[DFT-PBE] RbCl (Pm-3m), -1% biaxial strain in the (110) plane: average high-frequency dielectric constant = 2.716 [experiment: unstrained RbCl (NaCl structure, Fm-3m): electronic permittivity 2.19 (square of refractive index)]
[revPBE] LiInTe₂ (P4̄m2): volume = 35 Å3/atom
[DFT (LDA)] argutite (GeO₂) (remark: without LO-TO splitting): highest Γ-point phonon frequency = 841 cm-1 [experiment: highest zone-centre phonon 873 cm⁻¹ (rutile-type, 300 K, micro-Raman spectroscopy)]
[DFT-PBEsol] Hf₂Zr₅N₇ (C2/m), -1.2% biaxial strain in the (010) plane: longest N–X distance (X = first-shell neighbor) = 2.294 Å, out-of-plane strain normal to (010) = 0.884 %
[HSE06@PBE] alpha-PtO₂ (P6₃mc), -3% uniaxial strain along [1-100]: theoretical Eg = 2.9 eV [experiment: PtO2 (P-3m1): band gap 1.8 eV (nanostructure, quoted from Jin et al.)]
[DFT-PBEsol] MoGeSi (I4mm), -2% biaxial strain in the (001) plane: volume = 14 Å3/atom
[DFT-PBEsol] Ni₃Sn₂Sb₂ (C2/m): shortest Ni–neighbor distance in the first coordination shell = 2.523 Å, longest Ni–X distance (X = first-shell neighbor) = 2.771 Å
[DFT-PBEsol] LaBi3O8 (Cm), +1.5% biaxial strain in the (100) plane: volume = 15 Å3/atom
[DFT-PBEsol] Bi2Sb2Se3Te3 (C2/m): heat of formation = -0.2 eV/atom
[PBE+U] MnFeO₃ (R3c), at 6 GPa: largest local spin magnetic moment μ_spin = 4.160 μ_B
[DFT-PBE] Sr₄SSe₃ (R3̄m), -0.5% uniaxial strain along [11-20]: theoretical Eg^dir = 2.756 eV
[DFT-PBE] KScHf₂O₆ (I4̄2m): volume = 13 Å3/atom
[AM05] Mg₃ZnO₄ (Pm3̄m): theoretical Eg = 2.0 eV
[DFT-PBEsol] TiSnS₄, 2D sheet, +2.4% biaxial strain in its plane: theoretical Eg^dir = 0.656 eV
[DFT-PBEsol] NbMoCSi (R3m): volume = 13 Å3/atom
[SevenNet-0 (machine-learned potential)] SrAl₂SnO₆ (R32): volume = 11 Å3/atom